Simulation summary

Calculations on triclinic Ba3Ge2B6O16 [P-1] with r²SCAN+rVV10 yield a ΔHf of -2.7 eV/atom.
Calculations on cubic ZrTa3N4 [Pm-3m] with DFT-PBEsol yield a density of 13.32 g/cm3, a formation energy with respect to competing phases of 231 meV/atom and a D(EF) of 0.39 per eV per atom.
With DD-r²SCANH with spin-orbit coupling, we obtain for monoclinic Ca3Ge2As4 [P21/c] a calculated VBM–CBM gap of 1.3 eV.
Calculations on TiAu2 [I4/mmm] with Meep, on r²SCAN yield an extinction ratio of the wire grid at 365 nm of 27.3 dB and a wire-grid transmission for the passed polarisation at 365 nm of 66 %.
With r²SCAN+D4, we obtain for MoO2Br2 [Cc] a maximum over directions of the lattice thermal conductivity (LTC) at 300 K using r²SCAN with a dispersion correction of 3.3 W m-1 K-1.
With r²SCAN with independent particles and G0W0's gap, we obtain for orthorhombic barium indate (gap: G0W0, wavelength: 589, thickness: 500) a variation of the optical absorption onset with polarisation of 0.16 eV, an α(589 nm) of 0.00 per μm, a theoretical maximum solar cell efficiency for a film 500 nm thick of 1.4 % and an ion-clamped dielectric constant within the independent-particle approximation (IPA) of 3.81.
With r²SCAN+rVV10, we obtain for LiLa(CO3)2 [C2/c] a net spin moment of 0.0 μ_B/atom.
Calculations on tetragonal TmVO4 (thulium vanadate) [I41/amd] with DD-r²SCANH (remark: 4f levels left out) yield a calculated VBM–CBM gap of 5.5 eV. As measured, it has a band gap of 3.7 eV (optical measurement).
With DD-r²SCANH with spin-orbit coupling, we obtain for triclinic CaNbO4 [P-1] a lowest direct band-to-band transition energy minus band gap in DD-r2SCANH of 0.04 eV.
Calculations on rhombohedral GaAlAsP [R3m] with DD-r²SCANH with spin-orbit coupling yield a lowest direct band-to-band transition energy minus band gap in DD-r2SCANH of 0.22 eV.
Calculations on Ta2AlC MAX phase with the Boltzmann equation for a metal (on r²SCAN's electron-phonon coupling, with PBEsol's spin-orbit correction) yield an electronic mean free path ℓ at T = 300 K from r²SCAN, with any spin–orbit coupling correction included of 9.3 nm, an electron-phonon resistivity ρe-ph at T = 300 K of 16.13 μΩ-cm, an electrical resistivity of a square nanowire 8 nm wide at 300 K (r2SCAN, with any SOC correction) of 19.5 μΩ-cm, a Drude relaxation time at 300 K (r2SCAN, with any spin-orbit correction) of 12.9 fs, a maximum-to-minimum directional resistivity ratio from r2SCAN with any spin-orbit coupling correction of 6.98 and a phonon-limited resistivity at 300 K along the most conductive direction (r2SCAN, with any spin-orbit correction) of 11.53 μΩ-cm. In experiments on it, the resistivity is 25.6 μΩ cm (ceramic).
With r²SCAN, of the electrons alone, at long wavelengths, we obtain for orthorhombic Mg2GaPN4 [Pmn21] a birefringence Δn of 0.122 and a refractive index of 2.088.